DFT results

At the PET-OMAD-S (machine-learned potential) level, trigonal C₄Si₂TaTi (P3m1, trigonal) shows an elastic constant C44 of 50.88 GPa.
According to MACE-MPA-0 (machine-learned potential), hexagonal ordered PdNiGe₀.₅Si₀.₅ (P-6m2, hexagonal) has an elastic constant C44 of 45.74 GPa.
Experimentally, AlSb (F-43m) has a Poisson's ratio of 0.268 (isotropic average of measured elastic constants), a Knoop hardness of 4 GPa, a longitudinal speed of sound of 4.85 km/s (298 K) and a transverse speed of sound of 2.84 km/s. Experimentally, AlSb (zincblende, F-43m) has a Debye temperature of 295.4 K (from elastic constants, referred to 0 K). According to PET-MAD-S 1.6+D3(BJ) (machine-learned potential), wurtzite AlSb (P63mc) has an elastic constant C44 of 21.83 GPa, a Poisson's ratio (Hill average) of 0.283, a Vickers hardness (empirical estimate) of 4.065 GPa, a longitudinal speed of sound in a polycrystal of 4.577 km/s, a transverse speed of sound in a polycrystal of 2.518 km/s and an elastic Debye temperature of 271.7 K.
In the lab, LiNbO3 (R3c) shows a C44 of 60 GPa (single crystal), a Poisson's ratio of 0.25, a longitudinal speed of sound of 6.672 km/s (trigonal, single crystal, 298 K, Hill average of single-crystal constants, adiabatic, ultrasonic pulse), a transverse speed of sound of 3600 m/s (single crystal, quasi-shear wave, about 5 deg from Z axis in Y-Z plane) and a Debye temperature of 560 K (hexagonal, single crystal). According to WC, ferroelectric LiNbO₃ has an elastic constant C44 of 60.21 GPa, a Poisson's ratio (Hill average) of 0.258, a longitudinal speed of sound in a polycrystal of 6.638 km/s, a transverse speed of sound in a polycrystal of 3.792 km/s and an elastic Debye temperature of 570.5 K.